First-principles data

## Sr$_2$TiSnO$_6$ in Fm$\bar{3}$m
DFT (r2SCAN) results
theoretical E$_g$^dir: 3.690 eV

## PdSeO3, sheet
WC results
theoretical E$_g$^dir: 1.246 eV

## Ti3SiO8 in Cmmm, +2.4% shear strain between [010] and [100]
GFN1-xTB (tight binding) results
theoretical E$_g$^dir: 1.488 eV

## aluminium nitride (AlN) in P6$_3$/mmc
HSE06@PBE results
theoretical E$_g$^dir: 6.245 eV
experiment: AlN (F-43m): smallest direct gap = 5.93 eV (film, spectroscopic ellipsometry)

## t-hafnium dioxide, ε_[001] = +1%, uniaxial
GW (G₀W₀@PBE) results
theoretical E$_g$^dir: 6.361 eV
experiment: unstrained HfO2 (monoclinic, P21/c): smallest direct gap = 5.61 eV (powder, 300 K, diffuse reflectance)

## In2Al3As5 in I-4m2, +0.75% shear strain between [100] and [001]
DFT (PBEsol) results
theoretical E$_g$^dir: 0.830 eV

## KMgSb in P4/nmm, -3% biaxial strain parallel to (001)
HSE06@PBE results
theoretical E$_g$^dir: 2.157 eV

## Ca$_2$BiTaO$_6$ in I4/m, P = 2.5 GPa
DFT (PBE) results
theoretical E$_g$^dir: 2.528 eV